Calculated properties

| crystal | space group | system | method | remark | result | measured |
|---|---|---|---|---|---|---|
| iron orthotitanate (Fe$_{2}$TiO$_{4}$) | #227 | - | PBE | - | net moment 1.1 μB/atom | saturation moment per atom = 0.0514 μB (spinel) |
| IrPt2Ni5Si8 | Pm | -2.4% biaxial strain in the (001) plane | PET-MAD-S 1.6 (machine-learned potential) | - | energy relative to the unstrained cell 16.44 meV/atom; mean in-plane stress, positive in tension -8.685 GPa | - |
| ThCr2Si2-type LaCo$_{2}$P$_{2}$ | #139 | - | LDA | - | density of states at the Fermi level 0.911 states/eV per atom; spin polarisation near the Fermi level 32.86 %; largest spin moment on one atom 0.268 μB | ordered moment = 0.4 μB (tetragonal, for Co) |
| SrCa$_{2}$MgSn$_{2}$ | #31 | - | PBE | - | theoretical band gap 0.0 eV | - |
| Mo$_{4}$S$_{3}$Te$_{5}$ | #6 | - | PBE+D3(BJ) | - | shortest distance from Mo to its first shell of neighbours 2.386 Å; longest distance from Mo to its first shell of neighbours 2.727 Å | - |
| CuTa | #221 | - | PBEsol | - | volume 15 Å³/atom | - |
| Sb$_{2}$SeTe$_{2}$ | - | two-dimensional structure, in-plane ε$_{xx}$ = ε$_{yy}$ = +1% | PET-OMat-S (machine-learned potential) | - | lowest optical phonon at the zone centre (negative if imaginary) 46.54 cm⁻¹ | - |
| Ti$_{2}$TaHfSi$_{4}$ | #47 | biaxial ε$_{∥}$ = +2%, (001) plane | PBEsol | - | longest distance from Hf to its first shell of neighbours 2.939 Å; strain normal to the (001) plane -1.973 % | - |
| BaNb$_{2}$Bi$_{2}$O$_{11}$ | #166 | - | PBE | - | energy of formation -1.8 eV/atom | - |
| NaCuCl$_{2}$ | #123 | - | PET-OMat-S (machine-learned potential) | - | volume 19 Å³/atom | - |
| MgZnSe$_{2}$ | #156 | - | PET-OMAD-S+D3(BJ) (machine-learned potential) | - | shear modulus (Hill average) 16.43 GPa; Young's modulus (Hill average) 44.90 GPa; elastic constant C11 80.23 GPa; elastic constant C12 46.72 GPa; elastic constant C13 38.54 GPa; elastic constant C33 97.13 GPa | - |
| In$_{4}$GaPAs$_{4}$ | #107 | biaxial ε$_{∥}$ = +1.5%, (001) plane | PBE | - | density of states within about 0.2 eV of the Fermi level 0.598 states/eV per atom; energy relative to the unstrained cell 4.299 meV/atom; mean in-plane stress, positive in tension 1.923 GPa | - |
| HfTi$_{3}$Si$_{2}$Ge$_{2}$ | #6 | biaxial ε$_{∥}$ = -0.75%, (001) plane | r2SCAN | - | density of states within about 0.2 eV of the Fermi level 0.286 states/eV per atom; energy relative to the unstrained cell 1.632 meV/atom; mean in-plane stress, positive in tension -2.068 GPa | - |
| cooperite (platinum(II) sulfide) | - | biaxial ε$_{∥}$ = +1.5%, (100) plane | GW (G0W0 from PBE) | - | theoretical smallest direct gap 1.067 eV | unstrained PtS (tetragonal, B17, P42/mmc): optical gap = 0.8 eV (polycrystal) |
| Ga5AlP6 | Pm | -1.5% biaxial strain in the (001) plane | PET-OMat-S (machine-learned potential) | - | volume 20 Å³/atom | - |
| Mg3Se2Te | P-3m1 | - | PBE | - | energy of formation -1.1 eV/atom | - |
| ZrSnS$_{4}$ | - | two-dimensional structure, uniaxial strain of +2.4% in the sheet plane, transverse to the shortest primitive vector | r2SCAN | - | lowest optical phonon at the zone centre (negative if imaginary) 44.04 cm⁻¹ | - |
| HgGeO3 | R32 | -1% biaxial strain in the (0001) plane | WC | doubtful | density of states within about 0.2 eV of the Fermi level 0.042 states/eV per atom | - |
| Mn3FePd3Ni | Imm2 | +1.5% uniaxial strain along [100] | PBEsol | not the ground state | volume 14 Å³/atom | - |
| Ba2MnMoO6 | Fm-3m | +1.5% biaxial strain in the (001) plane | PBEsol | doubtful | energy relative to the unstrained cell 0.060 meV/atom | - |
| indium nitride (InN) | #216 | +1% uniaxial deformation along [111] | PET-OMat-S (machine-learned potential) | without LO-TO splitting | top optical phonon 431 cm-1 | InN (F-43m): highest zone-centre phonon = 457 cm⁻¹ (film, Raman scattering) |
| BaSrZr$_{2}$O$_{6}$ | #123 | external pressure of 8 GPa | PBE | - | change in volume -4.665 % | - |
| gamma′-tetranickel nitride | - | biaxial ε$_{∥}$ = +1%, (110) plane | PBEsol | - | density of states within about 0.2 eV of the Fermi level 1.542 states/eV per atom; spin polarisation near the Fermi level -47.69 %; largest spin moment on one atom 0.667 μB; energy relative to the unstrained cell 1.579 meV/atom; mean in-plane stress, positive in tension 2.922 GPa | - |
| Al$_{4}$PAs$_{3}$ | #25 | - | WC | - | hole mass (harmonic mean over directions) 0.277 m_e | - |